compound; space group; case; functional; remark; result; measured
In7Te10; R32; (11-20)-plane biaxial strain: -2.4%; PET-MAD-S 1.6 (machine-learned potential); -; "ΔE vs. the undeformed cell 5.440 meV atom⁻¹; average in-plane stress (σxx + σyy)/2 (tensile > 0) -1.007 GPa"; -
TiMn2 Laves phase; -; (0001)-plane biaxial strain: +2%; DFT (r2SCAN); -; volume 12.6 Å³ per atom; unstrained TiMn2 (P63/mmc): volume 13.38 Å³/atom (diffraction)
MnFeTi2O6; R3; -; MACE-MPA-0 (machine-learned potential); not the ground state; "Hill-averaged shear modulus GH 29.41 GPa; polycrystalline Young's modulus (Hill) 82.45 GPa; elastic stiffness c11 245.2 GPa; elastic stiffness c12 140.6 GPa; elastic stiffness c13 93.14 GPa; elastic stiffness c33 162.2 GPa"; -
RbC8; P6/mmm; uniaxial strain ∥ [0001]: +2%; DFT (LDA); -; "N(E) within ~0.2 eV of EF 0.237 states/eV per atom; ΔE vs. the undeformed cell 0.569 meV atom⁻¹; longitudinal stress in uniaxial tension (+) or compression (−) 0.907 GPa"; -
MgHfSi; P6_3/mmc; -; MACE-MPA-0 (machine-learned potential); -; "elastic stiffness c44 93.31 GPa; Poisson's ratio (Hill) 0.262; speed of sound (longitudinal, polycrystalline) 5.123 km/s; transverse acoustic velocity vT in polycrystalline form 2.910 km/s; Debye temperature (elastic) 370.6 K"; -
Li2CdSiTe4; I-4; +2.25% shear deformation between [100] and [001]; DFT-PBEsol; -; calculated direct band gap 1.678 eV; -
ZrAl3; I4/mmm; on the lattice of TiAl3; DFT (LDA); without LO-TO splitting; highest optical phonon frequency at Γ 391 cm-1; -
ordered In0.5Ga0.5Sb; P3m1; (0001)-plane biaxial strain: -2%; PET-OMat-S (machine-learned potential); -; "ΔE vs. the undeformed cell 7.549 meV atom⁻¹; average in-plane stress (σxx + σyy)/2 (tensile > 0) -1.872 GPa"; -
MnCoNi6; P4/mmm; uniaxial strain ∥ [001]: -1.5%; DFT-PBE; -; volume 11.1 Å³ per atom; -
tetragonal LiYO2; -; -; TPSS; -; calculated band gap 4.42 eV; -
KSrCO3F; P-6m2; +1.5% uniaxial strain along [0001]; HSE06@PBE; -; calculated direct band gap 5.949 eV; unstrained KSrCO3F (P-6m2): optical gap 6.36 eV (single crystal, UV transmission cut-off wavelength)
Ni4GeSi3; R3; -; DFT (r2SCAN); -; "lattice parameter a 6.360 Å; lattice parameter c 7.903 Å; mass per unit volume 7.046 g cm⁻³; average distance from each atom to its closest neighbor 2.352 Å; min. Ge–1NN distance 2.404 Å; maximum distance from Ge to its first-shell neighbors 2.466 Å"; -
FeTe; Cmme; -; DFT (LDA); -; "N(E) within ~0.4 eV of EF 0.871 states/eV per atom; maximum spin magnetic moment on a single atom 1.643 Bohr magnetons"; FeTe (P4/nmm): ordered moment 2 μB (for Fe, approximate, slightly off-stoichiometric)
CoNiCuAl; I-4m2; -; DFT-PBEsol; -; heat of formation -0.21 eV atom⁻¹; -
CdZrNi2In; Cmmm; uniaxial strain ∥ [001]: +1%; DFT-PBEsol; -; volume 16.6 Å³ per atom; -
SnGe4Si; C2; -; DFT-PBEsol; -; calculated band gap 0.30 eV; -
ScSbSeTe2; Cm; -; rev-vdW-DF2; -; electron effective mass 0.72 mₑ; -
BaCaSn2O6; P4/mmm; (001)-plane biaxial strain: -0.8%; DFT (LDA); -; "lattice parameter a 4.007 Å; lattice parameter c 8.104 Å; mass per unit volume 6.520 g cm⁻³; average distance from each atom to its closest neighbor 2.167 Å; min. O–1NN distance 1.990 Å; maximum distance from O to its first-shell neighbors 2.062 Å"; -
TiSiO4; Cmmm; +0.8% biaxial strain in the (001) plane; DFT-PBE; without LO-TO splitting; highest optical phonon frequency at Γ 812 cm-1; -
GeSe; -; 2D sheet, +4.8% uniaxial strain along the shortest lattice vector, other dimensions fixed; DFT-PBEsol; -; lowest q = 0 optical phonon frequency ν_opt (minus sign if imaginary) 18.50 cm-1; -
R-phase BiFeO3; -; -; MACE-MPA-0 (machine-learned potential); not the ground state; relative energy vs. the Pnma polymorph -9.34 meV atom⁻¹; -
CsCl-type HfPt; -; -; DFT-PBEsol; -; "N(E) within ~0.2 eV of EF 0.778 states/eV per atom; mean magnitude of the group velocity on the Fermi surface 6.483 10⁵ m/s"; -
In4NSb3; P-4m2; -; DFT-PBEsol; -; "N(E) within ~0.2 eV of EF 0.222 states/eV per atom; Hill-averaged shear modulus GH 15.89 GPa; polycrystalline Young's modulus (Hill) 43.39 GPa; elastic stiffness c11 71.70 GPa; elastic stiffness c12 48.60 GPa; elastic stiffness c13 44.18 GPa"; -
AlBNAs; Pmm2; 4 GPa; TPSS; -; "N(E) within ~0.2 eV of EF 0.193 states/eV per atom; mean magnitude of the group velocity on the Fermi surface 8.505 10⁵ m/s"; -